DFT results

Task: estimate the evGW0 result for Br2Cl14CsMg5Rb5 (space group I4mm).
Answer: computed bandgap 8.04 eV

Task: estimate the r2SCAN+rVV10 result for the lithium thallium gallium oxide Li3TlGa2O6 (space group P-31m).
Answer: computed bandgap 1.94 eV

Task: estimate the HSE06 result for the thorium hafnium oxide ThHf2O6 (space group Pnma).
Answer: computed bandgap 6.49 eV

Q: What does HSE06 give for the zinc tin telluride Zn15SnTe16 (space group I-43m)?
A: The computed bandgap is 1.25 eV.

Task: estimate the HSE06 result for SiC (space group R3m).
Answer: computed bandgap 2.83 eV
When SiC (4H, P63mc) is measured, the band gap is 3.2 eV (scanning tunnelling spectroscopy).

Q: What does r²SCAN give for Al3GaH24Mg4Na4 (space group P-31c)?
A: The computed bandgap is 3.48 eV.

Task: estimate the HSE06 result for ZnAs2O4 (zinc metaarsenite) (space group P42/mbc).
Answer: computed bandgap 4.19 eV

Task: estimate the HSE06 result for the sodium zinc tin arsenide Na2Zn7Sn2As8 (space group Pm).
Answer: computed bandgap 0.34 eV